How well do first-principles methods describe LiYMo3O8 (P3m1)?

Lattice constant a
- calculated, HSE06: 5.748 Å
- calculated, r2SCAN: 5.775 Å
- experiment: 5.781 Å (hexagonal layered Mo3O8 type, powder XRD)

Lattice constant c
- calculated, r2SCAN: 5.183 Å
- calculated, HSE06: 5.178 Å
- experiment: 5.153 Å (powder diffraction)

Density
- calculated, r²SCAN+rVV10: 5.72 g/cm³
- calculated, LDA: 5.88 g/cm³
- calculated, r²SCAN+U: 5.31 g/cm³
- experiment: 5.72 g/cm³ (powder)